| Formula | Symmetry | System | Theory | Result | measured |
|---|---|---|---|---|---|
| CuC4NH3I | P-1 | - | LDA | calculated largest spacing between adjacent energy levels near the Fermi level 0.744 eV; calculated highest occupied to lowest unoccupied eigenvalue gap 0.744 eV | optical gap = 2.28 eV (powder, diffuse reflectance) |
| GaIn2Sr4(10-11) surface | R-3m | 4.8 Å slab | HSEsol | DOS near EF (about ±0.2 eV) 1.291 states/eV per atom | - |